wolfram [#139] by DFT (PBE) → DOS within ~0.4 eV of EF 0.727 states/eV per atom, highest Γ-point phonon frequency of the simulation cell 219.5 cm-1
fct CoPt, spin-polarized, FM by r2SCAN meta-GGA → DOS within ~0.4 eV of EF 0.862 states/eV per atom, spin polarization near EF -64.91 %, largest local magnetic moment (spin contribution) 2.160 Bohr magnetons [observed: CoPt (P4/mmm): ordered moment 1.7 μB (for Co, on a powder)]
GaTh [#62], +1.5% uniaxial strain parallel to [001] by r2SCAN meta-GGA → DOS within ~0.4 eV of EF 0.826 states/eV per atom, strain-induced change in total energy 1.985 meV per atom, uniaxial stress (+ tensile, − compressive) 1.755 GPa
Ag2Li4BiSb [P4/nmm] by WC → DOS within ~0.4 eV of EF 0.177 states/eV per atom
Pt2Se3Te [#164] by PBE+D3(BJ) → DOS within ~0.4 eV of EF 0.323 states/eV per atom
AsNPb3 [#62] by PBE+D3 → DOS within ~0.4 eV of EF 0.374 states/eV per atom
Mn2Fe3Ni7 [Fmmm], +1% biaxial strain in the (001) plane by DFT-LDA → DOS within ~0.4 eV of EF 1.253 states/eV per atom, spin polarization near EF -1.56 %, largest local magnetic moment (spin contribution) 2.513 Bohr magnetons
FNaNb4O5 [#123], biaxial ε∥ = +1%, (001) plane by SCAN → DOS within ~0.4 eV of EF 0.199 states/eV per atom